Simulation summary

Q: What does LAK give for PdCoO2 delafossite (-4.5% strain applied along the [1-100] axis) (remark: doubtful)?
A: The density of states within about 0.2 eV of the Fermi energy is 0.117 states/eV per atom.

Q: What does r2SCAN give for ordered Hf0.75Zr0.25O2 in P-42m (-3% strain applied along the [001] axis)?
A: The static relative permittivity is 58.5.

Task: estimate the PET-OMAD-S (machine-learned potential) result for ordered PbGe1.5Si1.5 in Cm.
Answer: ΔE_f 0.20 eV per atom

Task: estimate the SevenNet-l3i5 (machine-learned potential) result for TaNbO5 in Amm2.
Answer: cell volume per atom 14.3 Å³ per atom

Task: estimate the PBE result for ordered HgS0.25Se0.375Te0.375 in Pm.
Answer: mean Hg-site bond distance (CN = 4) 2.755 Å

Task: estimate the LDA result for Cu5Co3 in Im-3m.
Answer: density of states within about 0.2 eV of the Fermi energy 1.030 states/eV per atom, spin polarization near the Fermi level -72.71 % and highest spin magnetic moment among all atomic sites 1.162 Bohr magnetons

Task: estimate the r2SCAN result for K2AuBi in F-43m.
Answer: ΔE_f -0.29 eV per atom

Task: estimate the r2SCAN result for TiW5N6 in P-31m.
Answer: density of states within about 0.4 eV of the Fermi energy 0.416 states/eV per atom

Task: estimate the PET-MAD-S 1.6 (machine-learned potential) result for V2Ti2CN3 in Pmm2.
Answer: ΔE_f -1.43 eV per atom

Task: estimate the PBEsol result for TiTaNb2Co4 in Amm2 (+1.6% strain applied along the [001] axis).
Answer: density of states within about 0.2 eV of the Fermi energy 0.938 states/eV per atom, total energy per atom referenced to zero strain 1.563 meV/atom and uniaxial stress (tension positive) 2.368 GPa

As measured, Mg3Hg (P63/mmc) has a volume of 22.16 Å³/atom (diffraction).
Task: estimate the PET-MAD-S 1.6 (machine-learned potential) result for Mg3Hg in P63/mmc.
Answer: cell volume per atom 20.6 Å³ per atom

Task: estimate the LAK result for a sheet of MoWS4.
Answer: electron band mass 0.41 mₑ

Task: estimate the MACE-MPA-0 (machine-learned potential) result for CoGe in Pnma.
Answer: cell volume per atom 13.2 Å³ per atom

Task: estimate the PBE result for Si6CSn5 in Cm.
Answer: ΔE_f 0.28 eV per atom

Q: What does PBE give for ZrTi2Zn2Sn2 in Fmmm?
A: The ΔE_f is -0.30 eV per atom.

Q: What does PBE give for BaNCOCl in P21/m?
A: The average O-site bond length (first coordination sphere) is 1.232 Å.

Q: What does HSE06 give for FeIn2S4 in Fd-3m (+3.6% strain along [001], no Poisson relaxation)?
A: The net magnetization is 0.57 Bohr magnetons per atom.

Experiment gives unstrained SnSe2 (CdI2 type (C6), P-3m1) a smallest direct gap of 1.62 eV (direct transition, optical absorption).
Task: estimate the HSE06@PBE result for 1T-SnSe2 in P-3m1 (+3% shear strain between [1-100] and [11-20]).
Answer: calculated smallest direct gap 1.459 eV

Task: estimate the PBE result for Dy6Co2In in Immm (remark: 4f levels left out).
Answer: calculated gap between occupied and unoccupied bands at the sampled k-points (may overestimate the band gap, reported as 0 below 0.1 eV) 0.00 eV

Task: estimate the PET-OMat-S (machine-learned potential) result for YSc2In3N6 in C2.
Answer: ΔE_f -0.79 eV per atom

Q: What does PBEsol+D3(BJ) give for ordered AlSe0.5S0.5 in Cm?
A: The calculated smallest direct gap is 1.494 eV.

Task: estimate the PET-MAD-S 1.6 (machine-learned potential) result for ordered Zr0.5Hf0.5Mo2N3 in P-3m1 (-2% strain applied along the [0001] axis).
Answer: total energy per atom referenced to zero strain 5.912 meV/atom and uniaxial stress (tension positive) -8.591 GPa

Q: What does PET-OMAD-S (machine-learned potential) give for CsBaInP2 in P-4m2 (remark: without LO-TO splitting)?
A: The top zone-centre optical mode is 275 cm-1.

Task: estimate the PBE+U result for CsGdW2O8 in C2/c.
Answer: cell volume per atom 14.6 Å³ per atom